DFT results

AgHg2InSe4 in I-42m, -3% biaxial strain in the (001) plane, other dimensions held by SCAN+rVV10 → calculated energy band gap 0.00 eV
PtTeSe4 in C2/m by rVV10 → lowest ω_opt(Γ) (< 0 if imaginary) 67.32 cm⁻¹
Ca2MnO3 in P-3m1 by PET-OMat-S (machine-learned potential) → elastic modulus C44 61.29 GPa, Poisson's ratio (Voigt–Reuss–Hill average) 0.266, polycrystalline longitudinal elastic wave velocity vl 7.145 km s⁻¹, vt (polycrystal) 4.036 km s⁻¹, Debye temperature from elastic constants 566.1 K
Ga5PAs4 in I-4m2 by SCAN → electron effective mass 0.05 m_e
BaCaMg4Sb2Bi2 in Cm by r2SCAN → density ρ 4.938 g/cm³, ⟨dNN⟩ 2.989 Å, a-axis lattice constant 17.94 Å, b lattice parameter 4.788 Å, c 8.252 Å, cell angle beta (conventional cell) 117.4 degrees
AgB in R-3m by HSE06 (remark: doubtful) → average Fermi velocity 10.17 10⁵ m/s
LaTiRh2Zn in I-4m2 by r2SCAN+rVV10 → density of states within about 0.2 eV of the Fermi energy 0.615 states/eV per atom
GaAl5Sb3As3 in P3m1 by r2SCAN (remark: doubtful: the gap is so narrow that the bands may be inverted) → electron effective mass 0.08 m_e
Cd2Hg2SeTe3 in Pmm2 by PBEsol → G_Hill 13.91 GPa, polycrystalline Young's modulus (Hill) 37.71 GPa, Poisson's ratio (Voigt–Reuss–Hill average) 0.356, polycrystalline longitudinal elastic wave velocity vl 3.004 km s⁻¹, vt (polycrystal) 1.421 km s⁻¹, Debye temperature from elastic constants 148.7 K
In2AlP2As in I-4m2, -0.8% biaxial strain in the (001) plane by GFN1-xTB (tight binding) → V/N 24.6 Å^3/atom
ZrSn2S4Se2 in P3m1, +3% uniaxial strain along [11-20] by r2SCAN+D3(BJ) → strain-induced change in total energy 7.326 meV atom⁻¹, longitudinal stress in uniaxial tension (+) or compression (−) 3.195 GPa
wolframite indium tantalate in P2/c, -0.5% uniaxial strain along [010] by r2SCAN → V/N 12.1 Å^3/atom; vs experiment: unstrained InTaO4 (P2/c): volume = 11.98 Å³/atom (diffraction)